Task: estimate the DFT (LDA) result for LaMnGe (P4/nmm) (-1% uniaxial strain along [001]).
Answer: total magnetic moment per atom 0.49 μB per atom

Task: estimate the optB88-vdW result for MnCo3Ga2 (P-3m1) (at 1.5 GPa).
Answer: total magnetic moment per atom 0.73 μB per atom

Q: What does r²SCAN-L give for CoAg (R-3m) (+1.6% biaxial strain in the (0001) plane, other dimensions held)?
A: The total magnetic moment per atom is 0.88 μB per atom.

Task: estimate the N12-SX result for KNiRhCl6 (P-31c).
Answer: total magnetic moment per atom 0.22 μB per atom

Task: estimate the DFT (PBEsol) result for Co<sub>2</sub>PdSiO<sub>4</sub> (Fmm2).
Answer: total magnetic moment per atom 0.74 μB per atom

Task: estimate the PBEsol+SOC result for Cd<sub>2</sub>CuC<sub>10</sub>N<sub>4</sub>O<sub>8</sub>H<sub>14</sub>Cl<sub>4</sub> (P-1).
Answer: total magnetic moment per atom 0.02 μB per atom

Q: What does DFT (PBEsol) give for Sr<sub>3</sub>MgFe<sub>2</sub>O<sub>9</sub> (P-3m1) (on the lattice of Ba3MgFe2O9)?
A: The total magnetic moment per atom is 0.00 μB per atom.

Task: estimate the DFT (PBEsol) result for NbMn<sub>2</sub>Ga (Fm-3m) (spins alternating (111) planes).
Answer: total magnetic moment per atom 0.00 μB per atom

Task: estimate the DFT (r2SCAN) result for Fe<sub>3</sub>Pt<sub>2</sub>Pd (P4/mmm) (spins parallel).
Answer: total magnetic moment per atom 1.77 μB per atom

Task: estimate the rev-vdW-DF2 result for ZrV<sub>2</sub>Se<sub>6</sub> (P-31m).
Answer: total magnetic moment per atom 0.23 μB per atom

Task: estimate the r²SCAN+D3(BJ) result for VSeS (Pm) (spins alternating (010) planes).
Answer: total magnetic moment per atom 0.00 μB per atom

Q: What does r²SCAN-L give for Co6PdNi (Pmm2)?
A: The total magnetic moment per atom is 1.41 μB per atom.

Task: estimate the DFT (PBEsol) result for Al<sub>5</sub>Pt<sub>4</sub>Mn (P4/mmm).
Answer: total magnetic moment per atom 0.19 μB per atom

Q: What does BLYP give for VSnO2 (R-3m)?
A: The total magnetic moment per atom is 0.46 μB per atom.

Q: What does DFT (PBEsol) give for Ca2CoNi3 (C2/m) (on the lattice of Ca2CoPt3)?
A: The total magnetic moment per atom is 0.00 μB per atom.

Task: estimate the PBEsol+SOC result for UPSe (P4/nmm) (remark: doubtful).
Answer: total magnetic moment per atom 0.51 μB per atom
Experimentally, UPSe (I4/mmm) has a saturation moment per atom of 0.3433 μB (5 K, spontaneous moment from easy-axis magnetisation).

Task: estimate the DFT (PBEsol) result for YbMnSb<sub>2</sub> (P4/nmm) (spins 90° spiral) (remark: 4f moments left out).
Answer: total magnetic moment per atom 0.00 μB per atom

Task: estimate the DFT (PBEsol) result for MnNiSn (P6<sub>3</sub>/mmc) (on the lattice of MnNiGe).
Answer: total magnetic moment per atom 0.83 μB per atom

Q: What does DFT (r2SCAN) give for FePt<sub>2</sub>Zn (P4/mmm) (-1.2% biaxial strain in the (001) plane)?
A: The total magnetic moment per atom is 0.92 μB per atom.

Task: estimate the DFT (LDA) result for Ni7Si (Fm-3m) (+2.4% uniaxial strain along [111]).
Answer: total magnetic moment per atom 0.27 μB per atom

Q: What does AM05 give for barium hexafluoroiridate(IV) (R-3m)?
A: The total magnetic moment per atom is 0.12 μB per atom.

Q: What does DFT (r2SCAN) give for Mn<sub>3</sub>CoFe<sub>6</sub>Ni<sub>6</sub> (I4mm)?
A: The total magnetic moment per atom is 2.09 μB per atom.

Task: estimate the DFT (PBEsol) result for FeCo<sub>2</sub>Rh (I4/mmm).
Answer: total magnetic moment per atom 1.51 μB per atom

Q: What does DFT (LDA) give for W<sub>2</sub>FeB<sub>2</sub> (P4/mbm)?
A: The total magnetic moment per atom is 0.31 μB per atom.